DFT results

| formula | symmetry | case | theory | remark | result | measured |
|---|---|---|---|---|---|---|
| Si8C7Ge | No. 6 | +1% biaxial strain in the (100) plane | PBEsol | - | longest distance from C to its first shell of neighbours 2.036 Å; strain normal to the (100) plane -0.601 % | - |
| SnTeClI | No. 8 | - | MACE-MPA-0 (machine-learned potential) | doubtful: it includes the strain energy of another functional's geometry | formation energy -0.44 eV per atom | - |
| HgCdTe2 | No. 31 | - | MACE-MPA-0+D3(BJ) (machine-learned potential) | - | volume 35.2 Å³ per atom | - |
| Sn2Ag2Mn | No. 74 | - | PBE | - | largest spin moment on one atom 3.230 μB | - |
| cubic double perovskite TaScBa2O6 | - | P4/mmm order with 100% unlike pairs | SCAN | doubtful: it includes the strain energy of another functional's geometry | formation energy -3.56 eV per atom | - |
| Cd5ZnP2BiAs | Amm2 | - | PBE | - | formation energy 0.02 eV per atom | - |
| HfSe2 | - | sheet, +1.6% biaxial strain in its plane | r²SCAN | - | energy relative to the unstrained cell 4.741 meV/atom; mean in-plane stress, positive in tension 1.342 N/m | - |
| HgCd | No. 187 | - | LDA | - | computed band gap 0.00 eV | - |
| wurtzite aluminium arsenide | - | on the lattice of GaAs | PBE | - | bulk modulus 63 GPa | unstrained AlAs (zincblende, F-43m): bulk modulus 77 GPa |
| TiHfY2O7 | No. 12 | C2/m order with 0% unlike pairs | PBE | - | formation energy -3.45 eV per atom | - |
| GaInSe2 | - | free-standing 2D crystal | r²SCAN | - | lattice constant a 3.895 Å; mean distance to the nearest neighbour 2.562 Å; height between the outermost atoms 5.070 Å | - |
| W2S3Te | Imm2 | - | PBE+D3(BJ) | - | electron effective mass 0.44 electron masses | - |
| Ge2Si | I-4m2 | +2% biaxial strain in the (110) plane, other dimensions held | rev-vdW-DF2 | - | energy relative to the unstrained cell 8.741 meV/atom; mean in-plane stress, positive in tension 2.950 GPa | - |
| TiSiO4 | F-43m | - | WC | - | shear modulus (Hill average) 25.51 GPa; Young's modulus (Hill average) 71.30 GPa; elastic constant C11 138.6 GPa; elastic constant C12 104.8 GPa; elastic constant C44 33.65 GPa | - |
| W3MoO12 | Cm | at 7.5 GPa | HSE06@PBE | doubtful: the cells may differ in a second way, such as a distortion that only some of them made, so their differences needn't come from the stated change | computed smallest direct gap 2.872 eV | - |
| Mo2WNb | No. 6 | +3% biaxial strain in the (001) plane | PBE | - | computed band gap 0.00 eV | - |
| HgCu2SiTe4 | No. 39 | - | WC | doubtful: it includes the strain energy of another functional's geometry | formation energy -0.04 eV per atom | - |
| MoRu3 | P63/mmc | +3% biaxial strain in the (0001) plane, other dimensions held | SevenNet-l3i5 (machine-learned potential) | - | energy relative to the unstrained cell 46.31 meV/atom; mean in-plane stress, positive in tension 15.65 GPa | - |
| thallium indium sulfide-III | - | +2% biaxial strain in the (11-20) plane | PW91 | - | computed smallest direct gap 1.303 eV | unstrained TlInS2 (monoclinic layered, C2/c): smallest direct gap 2.28 eV (300 K, optical measurements) |
| ZrTa4C5 | R-3m | at 15 GPa | LDA (VWN) | - | computed band gap 0.00 eV | - |
| B2 NiGa | Pm-3m | - | rev-vdW-DF2 | - | density of states within about 0.2 eV of the Fermi level 0.435 states/eV per atom; mean Fermi velocity 6.935 10⁵ m/s | - |
| Bi2TlIn | No. 156 | at 6 GPa | WC | - | density of states within about 0.2 eV of the Fermi level 0.099 states/eV per atom | - |
| SiZrGe2O8 | No. 25 | - | HSE06@PBE | - | computed band gap 4.10 eV | - |
| In4AlN5 | I4/mmm | - | PBEsol | without LO-TO splitting | highest zone-center phonon 713 cm⁻¹ | - |
| CdPbS2 | No. 156 | - | GLLB-SC | doubtful | hole mass (harmonic mean over directions) 0.787 m_e | - |
| MoCrN2 | No. 156 | P3m1 order with 19% unlike pairs | PBE | doubtful | energy relative to the P3m1 order with 12% unlike pairs 8.282 meV/atom | - |
| Al2CuRu | No. 67 | - | MACE-MPA-0 (machine-learned potential) | - | lowest optical phonon at the zone centre (negative if imaginary) 101.7 cm⁻¹ | - |
| Pb2ZnSeTe2 | P3m1 | - | r²SCAN | - | hole mass (harmonic mean over directions) 0.651 m_e | - |
| WMo3Te8 | Imm2 | -1% biaxial strain in the (010) plane | rev-vdW-DF2 | - | volume 25.0 Å³ per atom | - |
| Co6Ru | No. 63 | - | r²SCAN | - | magnetic moment 1.73 μB per atom | - |
| alpha-ytterbium(II) hydride | - | -1% uniaxial strain along [100] | PBEsol | doubtful | lattice constant a 5.571 Å; lattice constant b 3.487 Å | YbH2 (Pnma): a = 5.871, b = 3.561, c = 6.763 Å (diffraction, on the paper's own axes) |
| MnZrBa2O6 | No. 123 | - | PBEsol | - | largest spin moment on one atom 2.888 μB | - |